DFT results

ordered RbBr₀.₇₅Cl₀.₂₅ (space group Pm3̄m); PBEsol; energy of formation -1.9 eV per atom
B2 PdCu (space group Pm-3m), +2.4% biaxial strain in the (001) plane; PBE; mean Fermi velocity 3.637 10⁵ m/s; Drude plasma energy (mean over directions) 5.561 eV; Drude plasma energy (in the basal plane) 5.441 eV; Drude plasma energy (along c) 5.792 eV; resistivity times mean free path, ρλ (mean over directions) 10.16 10⁻¹⁶ Ω m²; resistivity times mean free path, ρλ (in the basal plane) 10.48 10⁻¹⁶ Ω m²
Ga3 Ta1 (space group I4/mmm), +1.2% biaxial strain in the (001) plane; PBE; volume 17 Å³ per atom [measured: unstrained Ga3 Ta1 (I4/mmm): volume = 16.05 Å³/atom (diffraction)]
N2 Na1 Ta1 (space group R3̄m); LDA; theoretical smallest direct gap 1.853 eV
Pt2 Si1 (space group I4/mmm), +3.38% shear strain between [100] and [001]; PBEsol (remark: without LO-TO splitting); top optical phonon 358 cm⁻¹
B4 MgSe, -1% biaxial strain in the (0001) plane; PBEsol; mean electron mass 0.19 electron masses
zinc-blende CdTe (space group F-43m), +2% biaxial strain in the (001) plane, other dimensions held; PET-MAD-S 1.6 (machine-learned potential); lowest optical phonon at the zone centre (negative if imaginary) 121.0 cm⁻¹
B2 CoAl, -2% uniaxial strain along [001]; SevenNet-l3i5 (machine-learned potential); volume 12 Å³ per atom
C1 N1 Nb1 Ti1 (space group R3m); PBEsol; resistivity from phonons at 300 K (in the basal plane) 15.51 μΩ cm; resistivity from phonons at 300 K (along c) 24.51 μΩ cm; electron-phonon coupling constant λ 0.606; electrons' mean free path at 300 K 4.898 nm
Al2 Cu1 Rh1 (space group Fm3̄m); r²SCAN; volume 13 Å³ per atom
B1 N1 (space group F4̄3m), at 12 GPa; PBEsol (remark: without LO-TO splitting); top optical phonon 1087 cm⁻¹ [measured: B1 N1 (zinc blende, F-43m) at ambient pressure: highest zone-centre phonon = 1055 cm⁻¹ (UV Raman)]
rocksalt CdSe; PBEsol; mean Fermi velocity 4.275 10⁵ m/s; shear modulus (Hill average) 30.47 GPa; Young's modulus (Hill average) 80.02 GPa; elastic constant C11 124.6 GPa; elastic constant C12 44.72 GPa; elastic constant C44 25.39 GPa [measured: CdSe (P63mc): shear modulus = 15.3 GPa, Young's modulus = 42 GPa]
KLaS2 (space group R-3m); HSE06@PBE; theoretical band gap 3.5 eV [measured: KLaS2 (R-3m): band gap = 3.82 eV (doped, band edge in photoluminescence excitation)]
cubic Li₃Bi; HSE06@PBE; theoretical band gap 0.8 eV [measured: band gap = 0.7 eV (thermal gap)]
B1 Ni1 (space group Cmcm), at 12 GPa; PBEsol; density of states within about 0.2 eV of the Fermi level 0.267 states/eV per atom; mean Fermi velocity 4.985 10⁵ m/s; Drude plasma energy (mean over directions) 5.085 eV; resistivity times mean free path, ρλ (mean over directions) 10.62 10⁻¹⁶ Ω m²
cubic TiAl₃; LAK (remark: doubtful: the cell and its end members may not have kept one structure); energy of mixing from Al and Ti in the Fm-3m structure -430.9 meV/atom
B1 Nb2 (space group P3̄m1); r²SCAN; theoretical band gap 0.0 eV
CoAs (space group P63/mmc); LDA; volume 13 Å³ per atom [measured: CoAs (Cmcm): volume = 13.43 Å³/atom (diffraction)]
Heusler ZrCu₂Al; PBEsol; bulk modulus 141 GPa
ordered Cs₀.₇₅K₀.₂₅I (space group Pm3̄m); PBEsol; longitudinal speed of sound in a polycrystal 2.132 km/s; transverse speed of sound in a polycrystal 1.132 km/s; elastic Debye temperature 99.99 K
Zn2SSe (space group P-4m2), +4.5% biaxial strain in the (001) plane; PBEsol; lowest optical phonon at the zone centre (negative if imaginary) 80.12 cm⁻¹
wurtzite MgTe; PBE+D3(BJ); theoretical smallest direct gap 2.714 eV [measured: band gap = 3.49 eV (β, wurtzite, direct)]
Te1 Zn1, +1.6% biaxial strain in the (001) plane; PBEsol; lowest optical phonon at the zone centre (negative if imaginary) 180.8 cm⁻¹
K1 P1 Zn1 (space group P6̄m2), on the lattice of KZnAs; PBEsol; mean distance to the nearest neighbour 2.788 Å; mean distance from the P site to its 3 nearest neighbours 2.418 Å